Calculated properties

Task: estimate the PBEsol result for tetragonal ferrous fluoride in No. 136 (using the CoF2 cell parameters).
Answer: DOS within ~0.2 eV of EF 1.287 states/eV per atom, spin polarization near the Fermi level -100 % and largest single-site spin moment (m_max) 3.564 Bohr magnetons
In experiments on unstrained FeF2 (rutile, P42/mnm), the ordered moment is 4.05 μB (powder, for Fe, neutron diffraction).

Task: estimate the PBE result for Hf3Ti2N5 in R-3m.
Answer: DOS within ~0.2 eV of EF 0.400 states/eV per atom

Q: What does PBE give for tetragonal IrS6Sr2Ti in No. 87 (pressurized to 1.5 GPa)?
A: The DOS within ~0.2 eV of EF is 0.424 states/eV per atom.

Task: estimate the PBE result for monoclinic S4SnV in No. 10.
Answer: DOS within ~0.2 eV of EF 0.454 states/eV per atom, spin polarization near the Fermi level 63.29 % and largest single-site spin moment (m_max) 0.822 Bohr magnetons

Task: estimate the PBEsol result for tetragonal N5Nb3V2 in No. 139 (-1.5% isotropic strain within the (001) plane).
Answer: DOS within ~0.2 eV of EF 0.646 states/eV per atom, spin polarization near the Fermi level 18.55 %, largest single-site spin moment (m_max) 0.741 Bohr magnetons, elastic strain energy 10.07 meV atom⁻¹ and average in-plane stress (tensile positive) -11.11 GPa

Q: What does PBE give for ZrTi2 in P6/mmm (+1% biaxial strain in the (0001) plane)?
A: The DOS within ~0.2 eV of EF is 1.084 states/eV per atom and the ⟨vF⟩ is 2.381 10⁵ m/s.

Task: estimate the LDA result for TiNbSi4 in Amm2.
Answer: DOS within ~0.2 eV of EF 0.445 states/eV per atom

Task: estimate the PBE result for trigonal MnO2Zn in No. 156 (-3% isotropic strain within the (0001) plane).
Answer: DOS within ~0.2 eV of EF 0.073 states/eV per atom, spin polarization near the Fermi level 75.31 % and largest single-site spin moment (m_max) 4.494 Bohr magnetons

Q: What does revTPSS give for rhombohedral BFO in No. 161 (-0.5% isotropic strain within the (0001) plane) (remark: not the ground state)?
A: The DOS within ~0.2 eV of EF is 0.547 states/eV per atom, the spin polarization near the Fermi level is -57.86 % and the largest single-site spin moment (m_max) is 2.917 Bohr magnetons.
Experimentally, unstrained BiFeO3 (R3c) has an ordered moment of 3.75 μB (for Fe).

Task: estimate the PBE result for Pb2HfRuO6 in I4/m.
Answer: DOS within ~0.2 eV of EF 0.290 states/eV per atom, spin polarization near the Fermi level -92.43 % and largest single-site spin moment (m_max) 1.305 Bohr magnetons

Task: estimate the PBE result for half-Heusler BiDyPt (-0.5% isotropic strain within the (001) plane) (remark: doubtful: the cells may be in different spin or electronic states, so their differences needn't come from the stated change).
Answer: DOS within ~0.2 eV of EF 2.099 states/eV per atom, ⟨vF⟩ 0.770 10⁵ m/s, spin polarization near the Fermi level -88.91 %, largest single-site spin moment (m_max) 4.719 Bohr magnetons, elastic strain energy -33.07 meV atom⁻¹ and average in-plane stress (tensile positive) -0.623 GPa

Task: estimate the PBEsol result for rhombohedral CRh2W2 in No. 166 (ε_biax = -2.25% in the (0001) plane, all other strains zero).
Answer: DOS within ~0.2 eV of EF 0.696 states/eV per atom, elastic strain energy 29.18 meV atom⁻¹ and average in-plane stress (tensile positive) -17.20 GPa